Computed values

Ba2SrZr2TiO9 (space group P-3m1) was studied in SevenNet-0 (machine-learned potential), where its volume per atom equals 14.4 Å3/atom.
Within GGA-PBEsol, CoPt2Cu2 (space group P-3m1) (-2.4% uniaxial strain along [0001]) is found to have a volume per atom of 12.8 Å3/atom.
Within r2SCAN meta-GGA, Cd4Hg2SeSTe4 (space group C222) (+1% biaxial strain parallel to (001)) is found to have a volume per atom of 32.7 Å3/atom.
the Fe-Co-Pt-Au compound FeCoPtAu5 (space group Pmm2) was studied in GGA-PBEsol, where its volume per atom equals 15.4 Å3/atom.
Within r2SCAN meta-GGA, La2PdZnAs2O2 (space group P-4m2) is found to have a volume per atom of 18.8 Å3/atom.
Mg2MoO5 (magnesium molybdenum oxide) (space group C2) was studied in HSE06 hybrid DFT, where its volume per atom equals 12.0 Å3/atom.
Ba2CaSeO6 (space group Fm-3m) was studied in r2SCAN meta-GGA, where its volume per atom equals 13.8 Å3/atom.
Within GGA-PBEsol, Cu3AlGa2Te6 (copper aluminum gallium telluride) (space group Cm) (Cm site ordering, fraction of unlike pairs = 40%) is found to have a volume per atom of 26.9 Å3/atom.
Within rev-vdW-DF2, Mg2In2S3Te2 (space group P-3m1) is found to have a volume per atom of 26.3 Å3/atom.
Re3Ir (space group Pm-3m) was studied in SCAN, where its volume per atom equals 14.1 Å3/atom.
Mn5Fe6Si (manganese iron silicide) (space group Immm) was studied in GGA-PBEsol, where its volume per atom equals 10.6 Å3/atom.
Ba4SiBr4 (space group C2/m) was studied in PET-MAD-S 1.6 (machine-learned potential), where its volume per atom equals 43.9 Å3/atom.
PbCdSn4S6 (lead cadmium tin sulfide) (space group P2/m) was studied in r2SCAN meta-GGA, where its volume per atom equals 24.3 Å3/atom.
Within DFT-LDA, the Ca-Cd compound CaCd (space group Pnma) is found to have a volume per atom of 27.5 Å3/atom.
LaPtGaO6 (lanthanum platinum gallium oxide) (space group P312) was studied in r2SCAN meta-GGA, where its volume per atom equals 13.4 Å3/atom.
Within DFT-LDA, MgCdSe2 (magnesium cadmium selenide) (space group P-6m2) is found to have a volume per atom of 25.5 Å3/atom.
the Mo-Pt-Cd compound MoPt2Cd (space group P4/mmm) was studied in r2SCAN meta-GGA, where its volume per atom equals 16.1 Å3/atom.
Within GGA-PBEsol, the Ca-Li-Sn compound Ca4LiSn2 (space group R-3m) is found to have a volume per atom of 29.8 Å3/atom.
Within r2SCAN meta-GGA, MoIr2Co (space group Ama2) (+1% uniaxial strain along [100]) is found to have a volume per atom of 13.8 Å3/atom.
CoNi3Cu4 (space group P-4m2) was studied in PET-OMat-S (machine-learned potential), where its volume per atom equals 11.2 Å3/atom.
Within r2SCAN meta-GGA, Au6Sn2Bi3Sb (gold tin bismuth antimonide) (space group Amm2) (under uniaxial strain of +1.6% in the [001] direction) is found to have a volume per atom of 24.7 Å3/atom.
the Pd-Au-Cu-Sn compound Pd2AuCuSn4 (space group P-31m) was studied in r2SCAN meta-GGA, where its volume per atom equals 20.4 Å3/atom.
rocksalt CdO (under uniaxial strain of -4.5% in the [001] direction) was studied in DFT-LDA, where its volume per atom equals 12.4 Å3/atom. Experiment gives unstrained CdO (Fm-3m) a volume of 12.95 Å³/atom (diffraction).
Within r2SCAN meta-GGA, SnSi4CGe4 (space group I-4m2) is found to have a volume per atom of 20.0 Å3/atom.
Tl3MnCl5 (space group I4/mcm) was studied in HSE06 hybrid DFT, where its volume per atom equals 30.5 Å3/atom.
Cd2HfZrN4 (cadmium hafnium zirconium nitride) (space group Imma) (Imma site ordering, fraction of unlike pairs = 62%) was studied in GGA-PBEsol, where its volume per atom equals 12.4 Å3/atom.
Within GGA-PBEsol, the Fe-Ni compound Fe2Ni (space group P-3m1) (-2% biaxial strain parallel to (11-20)) is found to have a volume per atom of 10.6 Å3/atom.
Within GGA-PBEsol, Zr8C4O (space group P-4m2) is found to have a volume per atom of 15.4 Å3/atom.
cubic Mn3Ga (space group Fm-3m) (+3% biaxial strain parallel to (111)) was studied in GGA-PBEsol, where its volume per atom equals 12.2 Å3/atom.
Within r2SCAN meta-GGA, Hf6ZrTiN2 (hafnium zirconium titanium nitride) (space group P4/mmm) is found to have a volume per atom of 17.9 Å3/atom.
Within GGA-PBEsol, the Ba-Cu-Zn-Al compound BaCuZnAl (space group R3m) is found to have a volume per atom of 23.3 Å3/atom.
Within r2SCAN meta-GGA, the Ti-Co-Ag-Ir compound Ti2Co4AgIr (space group P4/mmm) is found to have a volume per atom of 12.5 Å3/atom.